Calculated properties

Q: What does DFT (PBEsol) give for a thin film exposing the (100) face of TiSi (approximately 7 Å thick, with Hf on the outermost Ti sites)?
A: The electronic DOS in a window of about ±0.2 eV centered on the Fermi energy is 0.516 states/eV per atom.

Task: estimate the DFT (PBE) result for neutral antisite Al on the Sb sublattice (site 2 of 2) in ordered AlP0.6Sb0.4 in R3m, no. 160 (cell size N_atoms = 40) (remark: doubtful).
Answer: total spin magnetic moment of the cell 0.141 μ_B and largest atomic spin magnetic moment 0.015 μ_B

Task: estimate the LAK result for Ru5Co4Rh3 in C2, no. 5.
Answer: magnetic moment 0.67 μB per atom

Q: What does MS2 give for Cu4CoIrMoW in Amm2, no. 38 (remark: doubtful: it includes the strain energy of another functional's geometry)?
A: The energy of mixing ΔE_mix (reference states: WMoIrCo5 and WMoIrCu5, both in space group Amm2) is 54.06 meV/atom.

Task: estimate the DFT (PBE) result for a Nb2ZrCN2(001) slab in I4/mmm, no. 139 (13.3 Å thick).
Answer: electronic DOS in a window of about ±0.2 eV centered on the Fermi energy 0.372 states/eV per atom

Experiment gives the (0001) surface of Zn (P63/mmc) a surface energy of 0.4 J/m² (single crystal, (0001) face, 298 K, approximate value, cleavage).
Q: What does MACE-MPA-0 (machine-learned potential) give for the (0001) surface of hcp Zn in P63/mmc (12.4 Å film)?
A: The γ_surf is 0.32 J/m^2.

In experiments on the (110) surface of GaP (F-43m), the electron affinity is 3.74 eV ((110) face, photoemission ionisation energy less the band gap).
Q: What does PBE+D3(BJ) give for a zinc blende GaP(110) slab (9.6 Å thick)?
A: The EA is 4.32 eV.

Task: estimate the MACE-MPA-0 (machine-learned potential) result for a neutral O vacancy defect (site 4 of 4) in ordered Hf0.75Zr0.25O2 in P2/m, no. 10 (relative to the pure elements, supercell of 24 atoms).
Answer: defect formation energy 6.21 eV

Task: estimate the DFT (PBEsol) result for a W2VSi6(001) slab in Immm, no. 71 (4.8 Å thick).
Answer: γ_surf 2.98 J/m^2

Q: What does AM05 give for neutral antisite C on the N sublattice (site 1 of 2) in Ti4CN3 in Cmmm, no. 65 (cell size N_atoms = 32)?
A: The electronic DOS in a window of about ±0.4 eV centered on the Fermi energy is 0.351 states/eV per atom.

Q: What does DFT (PBE) give for Mo5Ge3 in I4/mcm, no. 140?
A: The electronic DOS in a window of about ±0.4 eV centered on the Fermi energy is 0.684 states/eV per atom.

Q: What does MACE-MPA-0 (machine-learned potential) give for a neutral Ge vacancy defect (site 1 of 2) in GeSi2N4 in Pm, no. 6 (relative to the pure elements, supercell of 28 atoms)?
A: The defect formation energy is 9.22 eV.

Q: What does DFT (PBE) give for a thin film exposing the (111) face of Bi3La (ca. 9 Å thick)?
A: The lattice parameter along the a axis is 7.107 Å, the mean nearest-neighbour distance is 3.409 Å and the out-of-plane distance between the outermost atoms is 5.840 Å.

Q: What does rSCAN give for a neutral Mo-on-W antisite in NbWMoSi6 in I4mm (36-atom cell, from the pure elements) (remark: doubtful: it includes the strain energy of another functional's geometry)?
A: The defect formation energy is -0.45 eV.

Task: estimate the PBE+D3(BJ) result for a two-dimensional structure of ordered In0.25Ga0.75Se (remark: doubtful: it includes the strain energy of another functional's geometry).
Answer: mixing enthalpy ΔH_mix with respect to InSe and GaSe in the same 2D structure 12.23 meV/atom

Task: estimate the PET-OMAD-S (machine-learned potential) result for SnIn3 in I4/mmm, no. 139.
Answer: elastic stiffness coefficient c44 15.34 GPa, maximum zone-centre vibrational frequency of the computational cell 109.9 cm⁻¹, Voigt-Reuss-Hill Poisson ratio ν_VRH 0.433, longitudinal wave velocity of the polycrystalline aggregate 2.637 km s⁻¹, aggregate shear-wave velocity VS 0.906 km s⁻¹ and elastic Debye temperature θD 103.7 K

Experiment gives NiSi (Pnma) a work function of 4.84 eV (approximate value).
Q: What does DFT (PBEsol) give for a B31 NiSi(001) slab (5.5 Å thick)?
A: The WF is 4.33 eV.

Q: What does HSE06@PBE give for a thin film exposing the (001) face of HfO2 (ca. 8 Å thick)?
A: The calculated bandgap energy is 4.78 eV.

Task: estimate the DFT (PBEsol) result for BiInAg2Li4 in R3m, no. 160.
Answer: lattice parameter along the a axis 4.644 Å, cell length c 23.08 Å, density ρ 6.558 g/cc, mean nearest-neighbour distance 2.807 Å and shortest interatomic contact 2.773 Å

Q: What does DFT (PBE) give for S substituting for C (next to 2 Mo, 3 Ta and 1 W) in MoWTa2C4 in C2, no. 5 (site fraction 1/12)?
A: The electronic DOS in a window of about ±0.4 eV centered on the Fermi energy is 0.435 states/eV per atom.

Q: What does DFT (LDA) give for ordered InSb0.5P0.5 in P-4m2, no. 115?
A: The maximum zone-centre vibrational frequency of the computational cell is 294.8 cm⁻¹ and the energy of mixing ΔE_mix (reference states: InP and InSb, both in space group F-43m) is 46.80 meV/atom.

Q: What does GFN1-xTB (tight binding) give for GaIn2N3 in Cmc21, no. 36?
A: The cell volume per atom is 15.7 Å³/atom.

Q: What does DFT (PBEsol) give for PtZrSi2 in Pmn21, no. 31?
A: The electronic DOS in a window of about ±0.4 eV centered on the Fermi energy is 0.334 states/eV per atom.

In experiments on undoped SiO2 (α-quartz, P3121), the band gap is 8.9 eV.
Task: estimate the AM05 result for a neutral H interstitial in low cristobalite (SiO2) (cell size N_atoms = 24).
Answer: calculated maximum bandgap in the neighbourhood of the Fermi energy 3.228 eV and calculated energy gap between occupied and unoccupied states 3.228 eV

Task: estimate the DFT (LDA) result for the neutral vacancy in face-centered cubic Ru (relative to the pure elements, supercell of 27 atoms).
Answer: defect formation energy 2.83 eV

In the lab, bulk CdS (greenockite, P63mc) shows a band gap of 2.4 eV.
Q: What does DFT (PBE) give for a wurtzite CdS(11-20) slab in P63mc, no. 186 (8.4 Å thick)?
A: The calculated bandgap energy is 1.82 eV.

Task: estimate the PET-OMat-S+D3(BJ) (machine-learned potential) result for ordered Al0.75In0.25Se in P1, no. 1.
Answer: cell volume per atom 25.5 Å³/atom

In experiments on GaSe (phase not stated), the formation enthalpy is -38 kcal/mol (298 K).
Q: What does PET-MAD-S 1.6+D3(BJ) (machine-learned potential) give for beta-GaSe in P63/mmc?
A: The ΔHf is -0.69 eV atom⁻¹.

Q: What does DFT (PBEsol) give for a CrYO3(100) slab in Pnma, no. 62 (5.5 Å thick) (remark: not the ground state)?
A: The magnetic moment is 0.60 μB per atom.

Q: What does DFT (PBEsol) give for a rutile RuO2(100) slab (6.7 Å thick)?
A: The γ_surf is 1.68 J/m^2.

Q: What does DFT (PBE) give for Pt2CoTi3GeSi2 in Amm2, no. 38 (remark: doubtful: the average over energy may be far from the value at the Fermi level itself, and can even change the other way)?
A: The electronic DOS in a window of about ±0.4 eV centered on the Fermi energy is 0.740 states/eV per atom.

Q: What does PET-OMat-S (machine-learned potential) give for a Ni3Ta(100) slab in Pmmn, no. 59 (8.5 Å thick)?
A: The γ_surf is 2.30 J/m^2.